Computed values

## YScN2 (C2/m)
HSE results
remark: doubtful: the step to a band edge, which was taken from another method's bands, may not hold here
calculated energy gap: 0.93 eV

## monoclinic SnSiO<sub>4</sub> (P2<sub>1</sub>, No. 4), uniaxial strain ε = +1.5% along [010]
GGA-PBE results
calculated energy gap: 2.56 eV

## rock-salt LiBr (Fm-3m), at 1.5 GPa
HSE results
calculated energy gap: 6.45 eV
lab value: LiBr (NaCl structure, Fm-3m) at ambient pressure: band gap = 7.6 eV

## hexagonal boron nitride (P-6m2, No. 187), +2% isotropic strain within the (0001) plane
HSE results
calculated energy gap: 5.57 eV
lab value: unstrained BN (P-6m2): optical gap = 6.04 eV (deep-UV cryogenic micro-photoluminescence of the exciton)

## orthorhombic hafnium silicate (Cmmm, No. 65), -2.4% isotropic strain within the (100) plane
DFT-LDA results
calculated energy gap: 1.62 eV
lab value: unstrained HfSiO4 (amorphous): band gap = 6.0 eV

## monoclinic tungsten trisulfide (P2<sub>1</sub>/c, No. 14)
HSE06@PBE results
remark: doubtful: the k-mesh, or the interpolation on it, may be too coarse
calculated energy gap: 1.46 eV

## Pb2SnTiO6 (P4/mmm)
mBJ results
calculated energy gap: 2.47 eV

## Ga2Al2SbAs3 (Amm2), +0.75% uniaxial strain along [010]
GGA-PBEsol results
calculated energy gap: 0.28 eV

## tetragonal KCuNbN<sub>2</sub> (P-4m2, No. 115), +1.6% isotropic strain within the (100) plane
DFT-LDA results
calculated energy gap: 0.00 eV

## MgSnO2 (P4mm), at 6 GPa
DFT-LDA results
calculated energy gap: 0.69 eV

## rhombohedral LiAlSn<sub>2</sub>O<sub>6</sub> (R3, No. 146), (0001) biaxial strain, ε<sub>∥</sub> = +2.4%, ε<sub>⊥</sub> = 0
HSE06@PBE results
calculated energy gap: 3.80 eV

## anatase HfO2 (I41/amd)
TPSS results
calculated energy gap: 4.60 eV
lab value: HfO2 (phase not stated): band gap = 5.6 eV

## tetragonal NbRuNiSi<sub>2</sub> (I-4m2, No. 119), lattice fixed to that of ZrRuNiSi<sub>2</sub>
GGA-PBEsol results
calculated energy gap: 0.00 eV

## tetragonal Fe<sub>4</sub>AsP (P4mm, No. 99), (001) biaxial strain, ε<sub>∥</sub> = +2.4%, ε<sub>⊥</sub> = 0
revPBE results
calculated energy gap: 0.00 eV

## molybdenum diselenide, nanosheet, uniaxially strained in-plane by +2%, normal to a shortest lattice vector, remaining dimensions unchanged
WC results
calculated energy gap: 1.49 eV

## 4H-silicon carbide, -1% isotropic strain within the (0001) plane
GFN1-xTB (tight binding) results
calculated energy gap: 2.36 eV
lab value: unstrained SiC (4H, P63mc): band gap = 3.28 eV (300 K)

## tetragonal niobium phosphide (I4<sub>1</sub>md, No. 109), -1.5% isotropic strain within the (110) plane
DFT-LDA results
calculated energy gap: 0.00 eV
lab value: unstrained NbP (non-centrosymmetric tetragonal, I41md): band gap = 0 eV (metallic, no gap)

## moschelite (HgI) (I4/mmm), -0.75% uniaxial strain along [100]
HSE06@PBE results
calculated energy gap: 2.17 eV
lab value: HgI (I4/mmm): band gap = 2.37 eV (at 300 K, by optical absorption, on a single crystal)

## tetragonal Ta<sub>5</sub>Ge<sub>3</sub> (I4/mcm, No. 140), uniaxial strain ε = -1% along [110]
GGA-PBE results
calculated energy gap: 0.00 eV
lab value: unstrained Ta5Ge3 (α, I4/mcm): band gap = 0 eV (metallic, no gap)

## Sn4PbGeSe6 (C2/m)
HSEsol results
remark: doubtful: the step to a band edge, which was taken from another method's bands, may not hold here
calculated energy gap: 0.00 eV

## vacancy-ordered double perovskite Cs₂PdI₆, uniaxially strained by +1% along [110]
HSE results
calculated energy gap: 0.46 eV

## GeC7 (P-43m), +1% biaxial strain in the (001) plane, other dimensions held
HSEsol results
calculated energy gap: 3.13 eV

## tetragonal PZT 50/50 (P4mm, No. 99)
r²SCAN results
calculated energy gap: 2.80 eV

## monoclinic Zn<sub>3</sub>GeO<sub>4</sub> (Cm, No. 8), P = 4 GPa
GGA-PBEsol results
calculated energy gap: 0.00 eV

## Sn3GeO8 (I-42m), on the lattice of Zr3GeO8
GGA-PBEsol results
calculated energy gap: 0.89 eV

## 1T-tin diselenide
DFT-LDA results
calculated energy gap: 0.17 eV
lab value: band gap = 1.02 eV

## tetragonal Fe<sub>2</sub>Ni<sub>2</sub>N (P4/mmm, No. 123), -1.2% isotropic strain within the (001) plane
GGA-PBEsol results
calculated energy gap: 0.00 eV

## rhombohedral Sc<sub>6</sub>InN<sub>7</sub> (R-3m, No. 166), (0001) biaxial strain, ε<sub>∥</sub> = +2%, ε<sub>⊥</sub> = 0
GGA-PBEsol results
calculated energy gap: 0.23 eV

## BiSbS<sub>3</sub>, nanosheet, +0.8% in-plane biaxial strain
GGA-PBEsol results
calculated energy gap: 1.11 eV

## tetragonal BaAl<sub>2</sub>PbO<sub>6</sub> (P4/mmm, No. 123), P = 1.5 GPa
GGA-PBE results
calculated energy gap: 0.00 eV

## orthorhombic Cu<sub>2</sub>SeI<sub>2</sub> (Pmmm, No. 47)
r2SCAN+D3(BJ) results
calculated energy gap: 0.00 eV

## wurtzite SiGe (P63mc), at 2 GPa
HSE06@PBE results
calculated energy gap: 0.93 eV
lab value: Si0.5Ge0.5 (alloy, amorphous): optical gap = 1.43 eV (film, hydrogenated a-Si,Ge:H, about 50 at.% Ge, magnetron sputtered, Tauc plot)